* Sr3Bi2Te2S4 [R-3m]: vdW-DF-cx calculated band gap 1.0 eV
* MnPt5Sn [P4/mmm]: DFT-r2SCAN maximum on-site magnetic moment 4.07 Bohr magnetons, saturation magnetic polarisation J_s 0.43 T, spin polarization ratio at the Fermi energy (absolute value) 12 %, E(lowest non-FM order) − E(FM) 52 meV per magnetic atom
* NaBC [P63/mmc]: DFT-HSE06 calculated band gap 1.9 eV
* Ga1 O8 P2 Sc1 [Pmc21, orthorhombic]: r²SCAN+U (on a learned potential's structures, which DFT didn't relax again where its forces were small, with any size correction from that potential's own relaxations) E_m (H_i, lowest-barrier path) 0.249 eV
* Nd2 O7 Si2 [P21/c, monoclinic]: DFT-HSE06 (remark: 4f levels left out) calculated band gap 6.4 eV
* Sb1 Sn1 Ta6 [Pm-3, cubic]: DFT-r2SCAN total magnetic moment per atom 0.0 μ_B/atom
* F6 Ga1 Gd1 [R-3, rhombohedral]: an estimate of Ce³⁺'s light (r²SCAN+U ΔSCF and a learned potential's force constants) estimated ΔE_Stokes(Ce³⁺) 0.14 eV, estimated FWHM of each of the two Ce³⁺ emission bands at 300 K 152 meV
* ordered Ta0.25Nb0.75(111) surface [Fm-3m, cubic]: DFT-r2SCAN work function 3.8 eV
* Ga3 N20 O56 W1(010) surface [P1, triclinic]: r²SCAN+rVV10 (remark: perhaps lowered by a distortion) surface energy per unit area 0.2 J m⁻²
* Ag2 Cd1 Pm1(331) surface [Fm-3m, cubic]: DFT-r2SCAN surface energy per unit area 1.0 J m⁻²
* As1 In1 S3 [Cmc21, orthorhombic]: optB86b-vdW E_f -0.4 eV/atom
* Al2 C1 S1 [I-42d, tetragonal], substitutional Mg on the Al site: r²SCAN, against HSE06's band edges E_A − E_V 1.15 eV, depth ΔE of the deepest defect level from the closer of E_c and E_v 1.15 eV, defect emission peak energy 1.10 eV, classical capture barrier 1.13 eV
* zinc-blende Ge0.5Si0.5, substitutional Mn on the Si site: the study of a defect (r²SCAN, against HSE06's band edges) defect formation energy at mid-gap under the most favorable growth conditions 1.97 eV
* Y6Bi17MoO36 [P1]: DFT-r2SCAN bulk modulus B 54 GPa
* Ce1 Ge2 Pt1 [Immm, orthorhombic]: DFT-r2SCAN volume per atom 20 Å^3/atom
* L12 Pt3In: r²SCAN+rVV10 volume per atom 16 Å^3/atom; vs observed: volume = 15.86 Å³/atom (diffraction)
* pyrochlore Nd2Pt2O7: DFT-HSE06 volume per atom 13 Å^3/atom; vs observed: volume = 12.80 Å³/atom (diffraction)
* Al1 As1 Mg2 N4 [P1, triclinic]: DFT-r2SCAN shear modulus of elasticity 90 GPa, elastic modulus (E) 227 GPa
* Ge1 Hg1 K2 S4 [I-42m, tetragonal]: r²SCAN+rVV10 bulk modulus B 31 GPa
* P6 Pb2 Pd21 [Fm-3m, cubic]: DFT-r2SCAN volumetric mass density 10.60 g cm⁻³, signed distance to the hull of all other phases (positive above) -19 meV atom⁻¹, cohesion energy 4.36 eV/atom, electronic density of states at the Fermi level N(E_F) 0.22 per eV per atom
* As16 Be8 Si1 Sn7 [I-4, tetragonal]: r²SCANh total magnetic moment per atom 0.0 μ_B/atom
* CuSi31B16P16 [C2]: DFT-r2SCAN volume per atom 15 Å^3/atom
* Al27 As18 Cu9 Se17 Te1 [Pmm2, orthorhombic]: r²SCANh E_f -0.7 eV/atom
* Hf3Ni3Zn2 [P63/mcm]: DFT-r2SCAN E_f -0.4 eV/atom